Relaxed structures from a DFT study of Pd on Hf's site in HfZrO4 (Cmmm)

They can include metastable forms and reference structures, such as a clean host or a free molecule. Learned potentials proposed many of the starting structures, and made any amorphous part.

A periodic cell (Hf23O96PdZr24, charge -2, atomic moments summing to 1.9 μB), relaxed in r2SCAN with forces of up to 0.12 eV/Å left:
144
Lattice="-13.71 0 0 -6.855 -6.8707 9.7154 -6.855 6.8707 9.7154" pbc="T T T"
O -11.549 0 0
O -8.924 0 0
Hf -6.855 0 0
O -4.786 0 0
O -2.162 0 0
Pd 0 0 0
Zr -10.314 0 1.6
Zr -3.395 0 1.6
O -15.8 0 3.248
Hf -13.71 0 3.194
O -11.62 0 3.248
O -8.931 0 3.243
Hf -6.855 0 3.241
O -4.779 0 3.243
Zr -10.275 0 4.841
Zr -3.435 0 4.841
Zr -13.71 -3.432 4.852
Zr -6.855 -3.439 4.864
O -17.127 -2.113 4.853
O -10.293 -2.113 4.853
O -13.71 -1.332 4.877
O -6.855 -1.321 4.854
O -13.71 1.332 4.877
O -6.855 1.321 4.854
O -17.127 2.113 4.852
O -10.293 2.113 4.852
Zr -13.71 3.432 4.852
Zr -6.855 3.439 4.864
Hf -17.14 -3.431 6.477
O -15.056 -3.438 6.48
O -12.364 -3.438 6.481
Hf -10.28 -3.431 6.477
O -8.21 -3.393 6.464
O -5.5 -3.394 6.464
O -15.796 0 6.479
Hf -13.71 0 6.458
O -11.625 0 6.478
O -8.94 0 6.479
Hf -6.855 0 6.489
O -4.77 0 6.478
Hf -17.14 3.431 6.477
O -15.056 3.438 6.481
O -12.364 3.438 6.481
Hf -10.28 3.431 6.477
O -8.21 3.394 6.464
O -5.5 3.393 6.464
O -6.855 -5.466 7.952
O -6.854 5.466 7.951
O -13.71 -5.544 8.098
O -17.137 -4.75 8.09
O -10.283 -4.75 8.09
Zr -6.855 -3.463 8.099
Zr -13.71 -3.436 8.096
O -17.132 -2.11 8.1
O -10.289 -2.11 8.1
O -13.71 -1.322 8.098
O -6.855 -1.316 8.095
Zr -17.139 0 8.095
Zr -10.282 0 8.095
O -13.71 1.322 8.098
O -6.855 1.316 8.095
O -17.131 2.11 8.1
O -10.289 2.11 8.1
Zr -13.71 3.437 8.096
Zr -6.855 3.463 8.099
O -17.138 4.75 8.09
O -10.283 4.751 8.09
O -13.71 5.544 8.098
O -19.214 -3.424 9.716
Hf -17.142 -3.443 9.716
O -15.057 -3.437 9.715
O -12.363 -3.437 9.716
Hf -10.278 -3.443 9.716
O -8.206 -3.424 9.715
O -18.48 0 9.716
O -15.789 0 9.715
Hf -13.71 0 9.716
O -11.631 0 9.716
O -8.94 0 9.715
Hf -6.855 0 9.716
O -19.214 3.424 9.716
Hf -17.142 3.443 9.715
O -15.057 3.437 9.715
O -12.363 3.437 9.716
Hf -10.278 3.443 9.715
O -8.206 3.425 9.715
O -13.71 -5.544 11.333
O -17.137 -4.75 11.341
O -10.283 -4.75 11.341
Zr -20.565 -3.463 11.332
Zr -13.71 -3.436 11.335
O -17.131 -2.11 11.331
O -10.289 -2.11 11.331
O -20.565 -1.316 11.336
O -13.71 -1.322 11.333
Zr -17.138 0 11.335
Zr -10.281 0 11.335
O -20.565 1.316 11.336
O -13.71 1.322 11.333
O -17.131 2.11 11.331
O -10.288 2.11 11.331
Zr -13.71 3.437 11.335
Zr -20.565 3.463 11.332
O -17.137 4.75 11.341
O -10.283 4.75 11.341
O -13.71 5.544 11.333
O -20.566 -5.466 11.48
O -20.565 5.466 11.479
Hf -20.565 0 12.942
O -21.92 -3.393 12.967
O -19.21 -3.394 12.967
Hf -17.14 -3.431 12.954
O -15.056 -3.438 12.95
O -12.364 -3.438 12.95
Hf -10.28 -3.431 12.954
O -22.65 0 12.953
O -18.48 0 12.953
O -15.795 0 12.953
Hf -13.71 0 12.973
O -11.624 0 12.952
O -21.92 3.394 12.967
O -19.21 3.394 12.967
Hf -17.14 3.431 12.954
O -15.056 3.438 12.95
O -12.364 3.438 12.951
Hf -10.28 3.431 12.954
O -17.127 -2.113 14.578
O -10.293 -2.113 14.578
O -20.565 -1.321 14.577
O -13.71 -1.332 14.554
Zr -23.985 0 14.59
Zr -17.145 0 14.59
O -20.565 1.321 14.577
O -13.71 1.332 14.554
O -17.127 2.113 14.578
O -10.293 2.113 14.578
O -22.641 0 16.188
Hf -20.565 0 16.189
O -18.489 0 16.188
O -15.8 0 16.183
Hf -13.71 0 16.237
O -11.62 0.001 16.182
Zr -24.025 0 17.831
Zr -17.106 0 17.831

A periodic cell (Hf23O96PdZr24), relaxed in r2SCAN with forces of up to 0.12 eV/Å left:
144
Lattice="-13.71 0 0 -6.855 -6.8707 9.7154 -6.855 6.8707 9.7154" pbc="T T T"
O -11.685 0.001 0.002
O -8.961 0.001 0.001
Hf -6.855 0.001 0
O -4.749 0.001 0
O -2.025 0.001 -0.001
Pd 0 0 0
Zr -10.312 0 1.617
Zr -3.398 0.001 1.617
O -15.788 0 3.244
Hf -13.711 0.002 3.206
O -11.634 0.001 3.244
O -8.942 0.001 3.227
Hf -6.855 0.001 3.232
O -4.768 0.001 3.226
O -13.711 -1.319 4.836
O -13.711 1.321 4.836
Zr -13.71 -3.433 4.853
Zr -6.855 -3.437 4.862
O -10.278 -2.112 4.859
O -3.432 -2.113 4.859
O -6.855 -1.322 4.857
Zr -10.273 0 4.854
Zr -3.437 0 4.856
O -6.855 1.323 4.858
O -10.278 2.114 4.859
O -3.432 2.114 4.859
Zr -6.855 3.438 4.862
Hf -17.136 -3.436 6.478
O -15.055 -3.432 6.474
O -12.366 -3.432 6.474
Hf -10.284 -3.436 6.478
O -8.199 -3.449 6.485
O -5.511 -3.45 6.485
O -15.792 0.001 6.471
Hf -13.71 0.001 6.464
O -11.628 0.001 6.47
O -8.936 0.001 6.479
Hf -6.855 0 6.481
O -4.774 0.001 6.479
Hf -17.136 3.437 6.478
O -15.054 3.434 6.474
O -12.366 3.433 6.474
Hf -10.284 3.438 6.478
O -8.199 3.451 6.485
O -5.511 3.451 6.485
O -6.855 -5.564 8.143
O -13.711 -5.546 8.101
O -17.138 -4.756 8.096
O -10.282 -4.756 8.096
Zr -13.71 -3.433 8.095
Zr -6.855 -3.439 8.112
O -17.134 -2.112 8.095
O -10.287 -2.112 8.095
O -13.71 -1.319 8.091
O -6.855 -1.324 8.098
Zr -17.135 0 8.096
Zr -10.286 0 8.096
O -13.71 1.32 8.091
O -6.855 1.326 8.097
O -17.134 2.113 8.095
O -10.287 2.113 8.095
Zr -13.71 3.435 8.096
Zr -6.855 3.441 8.113
O -17.138 4.758 8.096
O -10.283 4.757 8.096
O -13.71 5.547 8.101
O -6.854 5.565 8.142
O -19.215 -3.418 9.716
Hf -17.136 -3.436 9.716
O -15.055 -3.431 9.716
O -12.366 -3.431 9.716
Hf -10.285 -3.436 9.716
O -8.205 -3.417 9.716
O -18.481 0.001 9.716
O -15.79 0 9.716
Hf -13.71 0.001 9.717
O -11.63 0.001 9.716
O -8.939 0 9.716
Hf -6.855 0.002 9.716
O -19.215 3.419 9.716
Hf -17.136 3.437 9.716
O -15.055 3.433 9.716
O -12.365 3.432 9.716
Hf -10.285 3.437 9.716
O -8.205 3.419 9.716
O -20.566 -5.563 11.289
O -13.71 -5.546 11.331
O -17.138 -4.756 11.336
O -10.282 -4.756 11.336
Zr -20.565 -3.439 11.319
Zr -13.71 -3.433 11.336
O -17.134 -2.112 11.337
O -10.286 -2.112 11.337
O -20.565 -1.324 11.335
O -13.71 -1.319 11.342
Zr -17.135 0.001 11.336
Zr -10.285 0.001 11.336
O -20.565 1.324 11.335
O -13.71 1.32 11.342
O -17.133 2.113 11.337
O -10.286 2.113 11.337
Zr -20.565 3.442 11.32
Zr -13.71 3.435 11.336
O -17.138 4.757 11.336
O -10.282 4.758 11.336
O -13.71 5.547 11.331
O -20.566 5.564 11.289
O -21.909 -3.45 12.947
O -19.221 -3.451 12.947
O -21.91 3.452 12.947
O -19.221 3.452 12.947
Hf -17.136 -3.436 12.954
O -15.054 -3.433 12.958
O -12.366 -3.433 12.958
Hf -10.284 -3.436 12.954
O -22.646 0 12.954
Hf -20.565 0.002 12.952
O -18.484 0 12.954
O -15.793 0 12.962
Hf -13.71 0.001 12.969
O -11.628 0.001 12.961
Hf -17.136 3.437 12.954
O -15.055 3.434 12.958
O -12.365 3.434 12.958
Hf -10.284 3.437 12.954
Zr -20.565 -3.435 14.569
O -23.988 -2.113 14.573
O -17.142 -2.113 14.573
O -20.565 -1.321 14.574
O -13.709 -1.32 14.595
Zr -23.984 0.001 14.577
Zr -17.146 0.001 14.578
O -20.565 1.323 14.575
O -13.71 1.322 14.595
O -23.988 2.114 14.573
O -17.142 2.114 14.573
O -22.653 0.001 16.206
Hf -20.565 0.001 16.2
O -18.479 0.001 16.205
O -15.787 0 16.188
Hf -13.709 0.001 16.225
O -11.632 0.001 16.188
Zr -24.022 0.001 17.816
Zr -17.108 0.001 17.814

A periodic cell (Hf23O96PdZr24, charge +2), relaxed in r2SCAN with forces of up to 0.13 eV/Å left:
144
Lattice="-13.71 0 0 -6.855 -6.8707 9.7154 -6.855 6.8707 9.7154" pbc="T T T"
O -9.018 0.001 0.013
Hf -6.849 0.001 0.013
Zr -3.427 -0.024 1.621
Zr -10.146 0.021 1.765
O -4.736 -0.014 3.247
O -15.731 0.054 3.206
Hf -13.666 -0.156 3.332
O -11.599 -0.038 3.29
O -8.898 0.003 3.308
Hf -6.79 -0.005 3.257
O -13.684 1.275 4.837
Zr -13.703 3.396 4.85
O -17.121 -2.113 4.864
O -10.269 -2.109 4.878
O -13.7 -1.354 4.898
O -6.832 -1.334 4.864
Zr -17.092 0.004 4.867
Zr -10.283 0.004 4.935
O -6.824 1.314 4.87
O -17.128 2.114 4.876
O -10.273 2.111 4.861
Zr -6.835 3.432 4.868
O -15.053 -3.456 6.485
O -8.191 -3.459 6.492
O -5.51 -3.468 6.501
Hf -17.137 -3.426 6.481
O -12.358 -3.45 6.484
Hf -10.274 -3.443 6.485
O -15.769 0.005 6.485
Hf -13.7 0.015 6.531
O -11.622 -0.005 6.513
O -8.914 -0.005 6.506
Hf -6.83 -0.024 6.473
O -4.745 -0.008 6.469
Hf -17.138 3.445 6.478
O -15.052 3.433 6.47
O -12.37 3.416 6.471
Hf -10.279 3.428 6.485
O -8.194 3.443 6.479
O -5.504 3.473 6.499
O -13.742 -5.575 8.087
O -6.903 -5.595 8.142
O -17.142 -4.782 8.116
O -10.277 -4.773 8.098
Zr -13.696 -3.442 8.103
Zr -6.856 -3.448 8.113
O -17.113 -2.115 8.101
O -10.255 -2.126 8.111
O -13.704 -1.329 8.107
O -6.85 -1.33 8.117
Zr -17.124 0.005 8.1
Zr -10.263 -0.01 8.125
O -13.708 1.319 8.117
O -6.834 1.326 8.081
O -17.131 2.131 8.096
O -10.279 2.103 8.102
Zr -13.71 3.426 8.102
Zr -6.865 3.426 8.106
O -10.307 4.747 8.092
O -17.162 4.809 8.122
O -13.742 5.545 8.103
O -6.907 5.553 8.131
O -12.349 -3.456 9.721
Hf -10.27 -3.457 9.72
O -19.192 -3.39 9.709
Hf -17.106 -3.427 9.729
O -15.035 -3.436 9.721
O -18.476 0.017 9.711
O -15.785 0.005 9.72
Hf -13.705 -0.013 9.742
O -11.62 -0.012 9.725
O -8.912 0.003 9.724
Hf -6.836 0.057 9.689
O -19.226 3.441 9.72
Hf -17.14 3.443 9.721
O -15.061 3.442 9.718
O -12.372 3.436 9.72
Hf -10.293 3.428 9.718
O -8.209 3.411 9.712
O -8.965 6.79 9.684
Pd -7 6.822 9.68
O -11.633 6.866 9.711
O -8.168 -3.496 9.767
O -18.947 -6.244 10.355
O -20.03 -5.66 11.124
O -13.724 -5.562 11.345
O -10.284 -4.784 11.331
Zr -13.689 -3.438 11.345
Zr -20.5 -3.262 11.319
O -17.139 -2.101 11.339
O -10.251 -2.127 11.34
O -20.546 -1.281 11.331
O -13.704 -1.331 11.347
Zr -17.137 0.017 11.327
Zr -10.262 -0.008 11.317
O -20.562 1.337 11.341
O -13.713 1.318 11.346
O -17.141 2.136 11.344
O -10.278 2.103 11.34
Zr -20.582 3.441 11.323
Zr -13.715 3.426 11.341
O -10.29 4.745 11.348
O -17.165 4.804 11.319
O -20.653 5.573 11.29
O -13.727 5.553 11.342
O -17.05 -4.745 11.366
O -21.868 -3.533 12.894
O -19.201 -3.466 12.938
Hf -10.262 -3.46 12.946
O -15.787 -0.002 12.948
O -11.635 -0.006 12.924
O -12.341 -3.454 12.958
Hf -17.105 -3.414 12.971
O -15.031 -3.417 12.97
O -22.644 0.003 12.961
Hf -20.559 0.034 12.974
O -18.482 0.007 12.951
Hf -13.721 -0.008 12.963
O -21.907 3.443 12.968
O -15.062 3.444 12.962
O -12.367 3.43 12.962
Hf -10.287 3.422 12.958
O -19.233 3.491 12.951
Hf -17.144 3.455 12.965
O -20.552 -1.346 14.549
Zr -10.345 -0.006 14.508
O -23.971 -2.115 14.557
O -17.136 -2.106 14.585
O -13.681 -1.321 14.59
Zr -17.113 0.004 14.553
O -20.54 1.306 14.588
O -13.693 1.311 14.589
O -17.147 2.119 14.562
O -10.289 2.102 14.584
Zr -20.564 3.384 14.588
Zr -13.709 3.423 14.579
O -22.601 -0.009 16.112
Hf -20.492 -0.045 16.19
O -18.469 -0.012 16.176
O -15.781 0 16.182
Hf -13.7 0 16.208
O -11.596 -0.003 16.23
Zr -23.788 0.019 17.652
Zr -17.133 -0.013 17.784

A periodic cell (Hf23O96PdZr24, charge -4), relaxed in r2SCAN:
144
Lattice="-13.71 0 0 -6.855 -6.8707 9.7154 -6.855 6.8707 9.7154" pbc="T T T"
Zr -10.397 0.003 1.56
Zr -3.55 -0.01 1.623
Hf -13.756 0.019 3.137
O -15.845 0.017 3.239
O -8.961 0.01 3.23
O -11.644 0.017 3.264
Hf -6.911 0.006 3.251
O -4.83 -0.003 3.317
Zr -13.721 -3.409 4.844
O -17.083 -2.112 4.83
O -6.926 -1.318 4.838
Zr -17.125 -0.001 4.849
Zr -10.291 0.008 4.823
O -6.882 1.315 4.848
O -10.308 2.118 4.849
Zr -6.847 -3.444 4.873
O -10.294 -2.111 4.855
O -13.729 -1.327 4.896
O -13.727 1.351 4.896
O -17.105 2.109 4.851
O -5.486 -3.204 6.406
Hf -13.712 0.012 6.448
O -8.224 3.332 6.439
O -5.482 3.305 6.43
Hf -17.16 -3.403 6.474
O -15.063 -3.424 6.479
O -12.371 -3.437 6.481
Hf -10.293 -3.429 6.476
O -8.22 -3.445 6.477
O -15.797 0.005 6.495
O -11.633 0.013 6.477
O -8.948 0.007 6.477
Hf -6.858 -0.01 6.483
O -4.774 -0.003 6.478
Hf -17.147 3.441 6.472
O -15.057 3.446 6.482
O -12.362 3.449 6.486
Hf -10.274 3.442 6.477
O -6.259 -5.314 7.675
O -6.79 5.339 7.757
O -13.722 -5.531 8.097
O -17.124 -4.728 8.075
O -10.305 -4.73 8.105
Zr -6.864 -3.462 8.108
Zr -13.725 -3.429 8.09
O -17.115 -2.096 8.11
O -10.308 -2.094 8.082
O -13.714 -1.319 8.098
O -6.851 -1.316 8.085
Zr -17.15 0.011 8.1
Zr -10.282 0.017 8.085
O -13.711 1.335 8.104
O -6.859 1.281 8.09
O -17.12 2.115 8.102
O -10.304 2.124 8.11
Zr -13.714 3.445 8.093
Zr -6.854 3.444 8.099
O -17.134 4.747 8.087
O -10.238 4.765 8.078
O -13.718 5.547 8.095
Pd -7.497 -6.087 9.078
O -19.208 -3.372 9.725
Hf -17.149 -3.438 9.713
O -15.06 -3.437 9.72
O -12.373 -3.414 9.712
Hf -10.285 -3.407 9.719
O -8.233 -3.274 9.741
O -18.478 0.002 9.72
O -15.787 0.007 9.711
Hf -13.71 0.003 9.708
O -11.633 -0.001 9.708
O -8.945 -0.006 9.71
Hf -6.858 -0.015 9.719
O -19.207 3.402 9.712
O -15.056 3.449 9.721
O -8.211 3.43 9.719
Hf -17.145 3.457 9.711
O -12.363 3.453 9.707
Hf -10.274 3.478 9.716
O -9.064 6.696 9.9
O -13.704 -5.541 11.329
O -17.158 -4.74 11.338
O -10.294 -4.746 11.322
Zr -20.568 -3.456 11.33
Zr -13.709 -3.432 11.338
O -17.116 -2.104 11.332
O -10.321 -2.102 11.347
O -13.711 -1.323 11.322
Zr -17.119 0.005 11.345
Zr -10.293 0.006 11.337
O -20.564 1.308 11.326
O -13.705 1.333 11.317
O -17.119 2.114 11.326
O -10.292 2.111 11.313
Zr -13.706 3.442 11.341
Zr -20.558 3.488 11.327
O -17.158 4.749 11.345
O -13.698 5.551 11.331
O -20.551 -1.295 11.355
O -10.357 4.731 11.375
O -20.579 -5.412 11.52
O -20.546 5.408 11.593
O -12.362 -3.457 12.948
O -15.061 -3.446 12.944
O -22.635 0.008 12.927
Hf -20.559 0.025 12.934
O -18.481 0.01 12.932
O -11.616 0.012 12.947
O -15.06 3.451 12.939
O -21.926 -3.359 12.977
O -19.206 -3.361 12.979
Hf -17.144 -3.429 12.953
Hf -10.276 -3.444 12.953
O -15.792 0.009 12.951
Hf -13.705 0.005 12.972
O -21.931 3.34 12.975
O -19.201 3.353 12.988
Hf -17.144 3.429 12.953
O -12.367 3.434 12.957
Hf -10.279 3.405 12.959
O -13.698 -1.341 14.515
O -13.691 1.346 14.516
Zr -20.566 -3.432 14.566
Zr -13.709 -3.422 14.587
O -23.981 -2.128 14.56
O -17.134 -2.113 14.575
O -20.548 -1.308 14.581
Zr -23.942 -0.01 14.595
Zr -17.184 0.004 14.603
O -20.55 1.328 14.588
O -17.133 2.119 14.58
O -10.322 2.11 14.602
O -11.575 -0.133 16.109
O -15.775 -0.011 16.081
O -22.616 0.011 16.185
Hf -20.538 0.011 16.192
O -18.459 0.013 16.223
Hf -13.69 0.004 16.25
Zr -24.094 0.018 17.831
Zr -16.929 0.036 17.862
O -25.27 -0.003 19.412
O -22.645 0.002 19.424
Hf -20.582 0.005 19.419
O -18.513 0.018 19.389

A periodic cell (Hf23O96PdZr24, charge -3, atomic moments summing to 1 μB), relaxed in r2SCAN:
144
Lattice="-13.71 0 0 -6.855 -6.8707 9.7154 -6.855 6.8707 9.7154" pbc="T T T"
O -11.547 0 0
O -8.92 0 0
Hf -6.855 0 0
O -4.79 0 0
O -2.164 0 0
Pd 0 0 0
Zr -10.328 0.002 1.592
Zr -3.381 0.002 1.592
Hf -13.71 -0.011 3.201
O -8.931 -0.003 3.244
Hf -6.855 0.002 3.243
O -4.779 -0.002 3.243
O -15.805 -0.026 3.258
O -11.615 -0.025 3.257
O -6.855 -1.33 4.845
Zr -10.274 0 4.838
Zr -3.437 0 4.838
O -6.855 1.307 4.84
O -17.095 2.11 4.838
O -10.324 2.11 4.838
Zr -13.71 -3.428 4.855
O -17.127 -2.115 4.855
O -10.294 -2.115 4.854
O -13.71 -1.336 4.909
O -13.71 1.34 4.921
Zr -6.855 3.446 4.875
O -8.228 3.292 6.435
O -5.482 3.291 6.435
Hf -17.143 -3.433 6.477
O -15.059 -3.442 6.486
O -12.361 -3.442 6.486
Hf -10.277 -3.433 6.477
O -8.213 -3.385 6.456
O -5.497 -3.385 6.456
O -15.796 -0.004 6.483
Hf -13.71 0 6.47
O -11.624 -0.004 6.483
O -8.939 -0.004 6.477
Hf -6.855 -0.008 6.481
O -4.771 -0.003 6.477
Hf -17.144 3.417 6.474
O -15.058 3.448 6.483
O -12.362 3.448 6.483
Hf -10.275 3.417 6.473
O -6.854 5.322 7.689
O -6.855 -5.451 7.914
O -13.71 -5.542 8.102
O -17.14 -4.748 8.091
O -10.28 -4.748 8.092
Zr -6.855 -3.476 8.104
Zr -13.71 -3.441 8.099
O -17.129 -2.112 8.102
O -10.291 -2.112 8.102
O -13.71 -1.329 8.111
O -6.855 -1.319 8.092
Zr -17.138 -0.003 8.09
Zr -10.282 -0.003 8.09
O -13.71 1.327 8.108
O -6.855 1.283 8.086
O -17.119 2.105 8.107
O -10.301 2.105 8.107
Zr -13.71 3.44 8.084
Zr -6.855 3.426 8.092
O -17.153 4.745 8.08
O -10.268 4.745 8.08
O -13.71 5.546 8.098
O -19.211 -3.415 9.72
Hf -17.145 -3.446 9.718
O -15.058 -3.445 9.718
O -12.362 -3.445 9.719
Hf -10.275 -3.446 9.718
O -8.209 -3.414 9.719
O -18.478 0 9.716
O -15.792 0 9.715
Hf -13.71 0 9.715
O -11.628 0 9.716
O -8.942 0 9.715
Hf -6.855 0 9.715
O -19.211 3.414 9.712
Hf -17.145 3.446 9.713
O -15.058 3.445 9.712
O -12.362 3.445 9.713
Hf -10.275 3.446 9.713
O -8.209 3.414 9.711
O -13.71 -5.546 11.332
Zr -20.565 -3.426 11.339
Zr -13.71 -3.44 11.347
O -17.119 -2.105 11.324
O -10.301 -2.105 11.324
O -20.565 -1.284 11.345
O -13.71 -1.328 11.323
Zr -17.138 0.003 11.341
Zr -10.282 0.003 11.341
O -20.565 1.319 11.338
O -13.71 1.329 11.32
O -17.129 2.112 11.328
O -10.291 2.112 11.328
Zr -13.71 3.44 11.332
Zr -20.565 3.476 11.327
O -17.14 4.748 11.339
O -10.28 4.748 11.339
O -13.71 5.542 11.329
O -17.152 -4.745 11.351
O -10.268 -4.745 11.351
O -20.565 5.45 11.517
O -20.566 -5.322 11.742
O -15.058 -3.448 12.948
O -12.362 -3.448 12.948
Hf -20.565 0.008 12.95
O -15.796 0.004 12.948
O -11.624 0.004 12.948
O -15.059 3.442 12.945
O -12.361 3.442 12.945
Hf -17.144 -3.417 12.957
Hf -10.276 -3.417 12.957
O -21.938 -3.291 12.995
O -19.192 -3.292 12.996
O -22.649 0.003 12.954
O -18.481 0.004 12.954
Hf -13.71 0 12.961
O -21.922 3.385 12.975
O -19.208 3.385 12.975
Hf -17.143 3.433 12.954
Hf -10.277 3.433 12.954
O -13.71 -1.34 14.51
O -13.71 1.336 14.522
Zr -20.565 -3.446 14.556
O -17.096 -2.11 14.592
O -10.325 -2.11 14.593
O -20.565 -1.307 14.59
Zr -23.983 0 14.593
Zr -17.146 0 14.593
O -20.565 1.329 14.586
O -17.127 2.115 14.576
O -10.293 2.115 14.576
Zr -13.71 3.428 14.576
O -22.641 0.002 16.188
Hf -20.565 -0.002 16.188
O -18.489 0.002 16.187
O -15.805 0.025 16.174
Hf -13.71 0.011 16.23
O -11.615 0.026 16.173
Zr -24.039 -0.002 17.839
Zr -17.092 -0.002 17.839

A periodic cell (Hf23O96PdZr24, charge -1, atomic moments summing to 1 μB), relaxed in r2SCAN with forces of up to 0.11 eV/Å left:
144
Lattice="-13.71 0 0 -6.855 -6.8707 9.7154 -6.855 6.8707 9.7154" pbc="T T T"
O -11.637 0 0.001
O -8.946 0 0
Hf -6.855 0 0
O -4.764 0 0
O -2.074 0 -0.001
Pd 0 0 0
Zr -10.317 0.001 1.609
Zr -3.392 0.001 1.61
O -15.796 -0.017 3.25
Hf -13.71 0.02 3.207
O -11.624 -0.016 3.249
O -8.937 -0.003 3.234
Hf -6.855 -0.008 3.239
O -4.773 -0.003 3.233
O -17.127 2.11 4.849
O -10.292 2.11 4.849
Zr -13.71 -3.418 4.853
O -10.275 -2.115 4.86
O -3.436 -2.115 4.86
O -13.71 -1.32 4.869
O -6.855 -1.339 4.855
Zr -10.273 -0.002 4.852
Zr -3.438 -0.002 4.852
O -13.71 1.336 4.866
O -6.855 1.306 4.855
Zr -6.855 3.426 4.854
O -8.201 -3.456 6.482
O -5.509 -3.456 6.482
Hf -17.137 -3.439 6.478
O -15.056 -3.433 6.477
O -12.364 -3.433 6.477
Hf -10.282 -3.438 6.478
O -15.793 0.001 6.474
Hf -13.71 0.006 6.468
O -11.627 0.001 6.474
O -8.937 -0.01 6.48
Hf -6.855 -0.019 6.484
O -4.774 -0.009 6.479
Hf -17.14 3.426 6.475
O -15.058 3.441 6.483
O -12.362 3.441 6.483
Hf -10.28 3.426 6.475
O -8.21 3.38 6.454
O -5.5 3.38 6.454
O -6.853 5.452 7.946
O -6.855 -5.571 8.121
O -13.71 -5.544 8.101
O -17.133 -4.753 8.097
O -10.287 -4.753 8.096
Zr -6.855 -3.469 8.115
Zr -13.71 -3.431 8.096
O -17.134 -2.114 8.095
O -10.287 -2.114 8.095
O -13.71 -1.321 8.097
O -6.855 -1.339 8.102
Zr -17.135 -0.003 8.094
Zr -10.286 -0.003 8.094
O -13.71 1.326 8.098
O -6.855 1.293 8.088
O -17.131 2.108 8.098
O -10.289 2.108 8.098
Zr -13.71 3.437 8.095
Zr -6.855 3.435 8.088
O -17.143 4.751 8.089
O -10.277 4.751 8.089
O -13.71 5.551 8.097
O -19.215 -3.423 9.719
Hf -17.141 -3.438 9.716
O -15.056 -3.435 9.716
O -12.364 -3.435 9.716
Hf -10.279 -3.438 9.716
O -8.205 -3.422 9.719
O -18.478 0 9.716
O -15.79 0 9.716
Hf -13.71 0 9.716
O -11.63 0 9.716
O -8.941 0 9.716
Hf -6.855 0 9.716
O -19.215 3.422 9.713
Hf -17.141 3.438 9.714
O -15.056 3.435 9.715
O -12.364 3.435 9.716
Hf -10.279 3.438 9.714
O -8.205 3.423 9.712
O -13.71 -5.551 11.335
O -17.142 -4.751 11.342
O -10.276 -4.751 11.342
Zr -20.565 -3.435 11.343
Zr -13.71 -3.437 11.336
O -17.131 -2.108 11.333
O -10.289 -2.108 11.333
O -20.565 -1.293 11.343
O -13.71 -1.326 11.333
Zr -17.134 0.002 11.337
Zr -10.285 0.003 11.337
O -20.565 1.339 11.329
O -13.71 1.321 11.334
O -17.133 2.114 11.336
O -10.286 2.114 11.336
Zr -13.71 3.431 11.335
Zr -20.565 3.469 11.316
O -17.133 4.753 11.335
O -10.287 4.753 11.335
O -13.71 5.544 11.33
O -20.565 5.571 11.31
O -20.567 -5.452 11.485
O -15.058 -3.441 12.948
O -12.362 -3.441 12.948
Hf -20.565 0.019 12.947
O -21.911 3.456 12.949
O -19.219 3.456 12.949
O -21.92 -3.38 12.977
O -19.21 -3.38 12.977
Hf -17.14 -3.426 12.956
Hf -10.28 -3.426 12.956
O -22.646 0.01 12.952
O -18.483 0.01 12.951
O -15.793 -0.001 12.957
Hf -13.71 -0.006 12.963
O -11.627 -0.001 12.957
Hf -17.138 3.438 12.953
O -15.056 3.433 12.954
O -12.364 3.433 12.954
Hf -10.283 3.439 12.953
Zr -20.565 -3.426 14.577
O -17.128 -2.11 14.582
O -10.292 -2.11 14.582
O -20.565 -1.306 14.576
O -13.71 -1.336 14.565
Zr -23.982 0.002 14.579
Zr -17.147 0.002 14.579
O -20.565 1.339 14.576
O -13.71 1.32 14.562
O -23.984 2.115 14.571
O -17.145 2.115 14.571
Zr -13.71 3.418 14.578
O -22.647 0.003 16.198
Hf -20.565 0.008 16.192
O -18.483 0.004 16.198
O -15.796 0.016 16.182
Hf -13.71 -0.02 16.224
O -11.624 0.017 16.181
Zr -24.028 -0.001 17.821
Zr -17.104 -0.001 17.822
